Simulation summary

Within optB86b-vdW, ordered SnS0.5Se0.5Te (No. 156) is found to have an E_form of -0.24 eV per atom.

Within GGA-PBEsol, WAlN3 (No. 11) is found to have a V/N of 12.8 Å³ per atom.

Pt2Si (I4/mmm) (+2% uniaxial strain along [001], other dimensions held) was studied in GGA-PBEsol, where its average DOS within approximately ±0.2 eV of the Fermi level equals 0.245 states/eV per atom, its ⟨v_F⟩ equals 10.81 10⁵ m/s, its directionally averaged bare plasma frequency equals 7.237 eV, its free-carrier plasma energy in the ab plane equals 6.075 eV, its Drude plasma frequency for light polarized along c equals 9.129 eV and its orientation-averaged ρλ product equals 10.99 10⁻¹⁶ Ω m².

Within GGA-PBEsol, ZnSrO2 (No. 166) (at 3 GPa) is found to have a calculated band gap of 2.45 eV. As measured, ZnSrO2 (Pnma) has a band gap of 3.95 eV (nanostructure, optical absorption edge).